* η-Mn3N2 (space group I4/mmm), As substituting for Mn (5-fold site), 1/24 substitution: r2SCAN lattice parameter a 2.981 Å, c-axis length 12.06 Å, average distance from the impurity site to the 5 nearest atoms 2.406 Å, relative change in mean atomic volume 1.724 %
* Hf2Pt9Sb (space group P4/mmm), Zr substituting for Hf, 1/4 substitution: r2SCAN lattice parameter a 4.018 Å, c-axis length 12.14 Å, average distance from the impurity site to the 12 nearest atoms 2.833 Å, relative change in mean atomic volume 0.193 %
* Fe2NiPt (space group I-4m2): PBEsol lattice parameter a 3.653 Å, c-axis length 7.304 Å, ρ 12.45 g/cm^3, ⟨dNN⟩ 2.583 Å, shortest interatomic distance 2.583 Å
* Au3Zn (space group P-6m2), Ag substituting for Zn, 1/9 substitution: r2SCAN lattice parameter a 2.943 Å, c-axis length 9.008 Å, average distance from the impurity site to the 12 nearest atoms 2.840 Å, relative change in mean atomic volume 0.474 %
* RbWCl6 (space group R-3m), V substituting for W, 1 in 4: r2SCAN lattice parameter a 9.521 Å, c-axis length 8.634 Å, average distance from the impurity site to the 6 nearest atoms 2.321 Å, relative change in mean atomic volume -0.256 %
* AlIn2NP2 (space group Imm2): r2SCAN lattice parameter a 3.762 Å, lattice parameter b 3.938 Å, c-axis length 16.01 Å, ρ 4.658 g/cm^3, ⟨dNN⟩ 2.279 Å, shortest interatomic distance 2.035 Å
* S6TiZr2 (space group P-3m1): r²SCAN+D3(BJ) lattice parameter a 3.596 Å, c-axis length 17.33 Å
* Pd3Se4 (space group I4_1/amd), Cl substituting for Se, 1/16 substitution: r2SCAN lattice parameter a 7.451 Å, c-axis length 10.58 Å, average distance from the impurity site to the 4 nearest atoms 2.612 Å, relative change in mean atomic volume 0.088 %
* AlB2-type ZrB2 (space group P6/mmm), Ag substituting for Zr, 1 in 8: r2SCAN lattice parameter a 3.158 Å, c-axis length 3.584 Å, average distance from the impurity site to the 12 nearest atoms 2.591 Å, relative change in mean atomic volume 0.369 %
* monoclinic CoO6Pb2Te (space group C2/m): HSE06 lattice parameter a 9.731 Å, lattice parameter b 5.664 Å, c-axis length 5.771 Å
* layered LiNbO2: r2SCAN lattice parameter a 2.903 Å, c-axis length 10.44 Å [experimental value: a = 2.921, c = 10.459 Å (diffraction)]
* F6GaNb (space group R-3): PBEsol lattice parameter a 6.286 Å, c-axis length 15.61 Å
* C2N5Ti7 (space group R-3m), O substituting for N (site 2 of 3), 20% O substitution: r2SCAN lattice parameter a 3.015 Å, c-axis length 51.80 Å, average distance from the impurity site to the 6 nearest atoms 2.183 Å, relative change in mean atomic volume 0.502 %
* Ga2Te3 (space group I4_1md): r2SCAN lattice parameter a 7.753 Å, c-axis length 11.90 Å
* Hf2Fe2Zn (space group P4/mbm), Mn substituting for Fe, 1 in 12: PBEsol lattice parameter a 6.327 Å, c-axis length 3.798 Å, d_avg (doped site to nearest atom) 2.034 Å, relative change in mean atomic volume 0.332 %
* PtAgBi2O6 (space group R3), P substituting for O (4-fold site), 1 in 18: PBEsol lattice parameter a 5.766 Å, c-axis length 15.48 Å, average distance from the impurity site to the 4 nearest atoms 2.542 Å, relative change in mean atomic volume 1.866 %
* HfTe5 (space group Cm): HSE06+D3 lattice parameter a 13.91 Å, lattice parameter b 3.945 Å, c-axis length 8.977 Å, ρ 6.945 g/cm^3, ⟨dNN⟩ 2.889 Å, angle between the a and c axes of the conventional cell 127.6 ° [experimental value: HfTe5 (Cmcm): density = 6.858 g/cm³ (X-ray lattice constants)]
* AlSb (space group P42/mnm): HSE06 lattice parameter a 7.521 Å, c-axis length 4.373 Å, ρ 3.994 g/cm^3, ⟨dNN⟩ 2.659 Å, average distance between Al and its 4 nearest neighbours 2.676 Å [experimental value: AlSb (F-43m): density = 4218 kg/m³ (298 K)]
* Br3Cs4H (space group Cmmm): r2SCAN lattice parameter a 10.14 Å, lattice parameter b 14.31 Å, c-axis length 5.059 Å
* W (space group Im-3m), Sn substituting for W, 1 in 54: r2SCAN lattice parameter a 3.174 Å, average distance from the impurity site to the 8 nearest atoms 2.814 Å, relative change in mean atomic volume 0.428 %
* hexagonal Sb2Te, In substituting for Sb (site 2 of 3), 1/24 substitution: r²SCAN+rVV10 lattice parameter a 4.295 Å, c-axis length 17.83 Å, average distance from the impurity site to the 6 nearest atoms 3.054 Å, relative change in mean atomic volume -0.536 %
* Ba10Bi4O3 (space group I4/mmm), In substituting for Bi (9-fold site), 1/8 substitution: r2SCAN lattice parameter a 5.386 Å, c-axis length 41.15 Å, average distance from the impurity site to the 9 nearest atoms 3.695 Å, relative change in mean atomic volume 1.797 %
* Cu2Mg4Ni (space group R-3m): r2SCAN lattice parameter a 4.355 Å, c-axis length 21.18 Å, ρ 4.052 g/cm^3, ⟨dNN⟩ 2.618 Å, shortest interatomic distance 2.568 Å
* CaLa2Mg5 (space group C2/m): r2SCAN lattice parameter a 7.262 Å, lattice parameter b 7.262 Å, c-axis length 9.475 Å
* HfP4V6 (space group P-6m2): r2SCAN lattice parameter a 7.236 Å, c-axis length 3.259 Å
* akimotoite (MgO3Si), Sb substituting for Si, 1/8 substitution: r2SCAN lattice parameter a 4.829 Å, c-axis length 13.59 Å, average distance from the impurity site to the 6 nearest atoms 2.074 Å, relative change in mean atomic volume 4.402 %
* F6PdSr (space group R-3), O substituting for F, 1/24 substitution: PBEsol lattice parameter a 5.417 Å, c-axis length 14.94 Å, d_avg (doped site to nearest atom) 1.836 Å, relative change in mean atomic volume -0.790 %
* CrIr3 (space group Pm-3m), Ta substituting for Ir, 1 in 24: r2SCAN lattice parameter a 3.820 Å, average distance from the impurity site to the 12 nearest atoms 2.729 Å, relative change in mean atomic volume 1.064 %
* delafossite AgAlO2 (space group R-3m): r2SCAN lattice parameter a 2.879 Å, c-axis length 18.38 Å, ρ 6.299 g/cm^3, ⟨dNN⟩ 1.965 Å, average distance between Al and its 6 nearest neighbours 1.917 Å [experimental value: a = 2.887, c = 18.316 Å (3-layer polytype, powder XRD)]
* B2 AlRh: r2SCAN lattice parameter a 2.977 Å [experimental value: a = 2.99 Å (CsCl type)]
* Hf2S (space group P63/mmc), Co substituting for Hf, 1 in 16: r2SCAN lattice parameter a 3.365 Å, c-axis length 11.79 Å, average distance from the impurity site to the 3 nearest atoms 2.608 Å, relative change in mean atomic volume -0.602 %
* CdMg3O8Sn2 (space group C2/m), Si substituting for Sn, 1/4 substitution: r2SCAN lattice parameter a 10.50 Å, lattice parameter b 6.148 Å, c-axis length 6.111 Å, average distance from the impurity site to the 6 nearest atoms 1.863 Å, relative change in mean atomic volume -4.005 %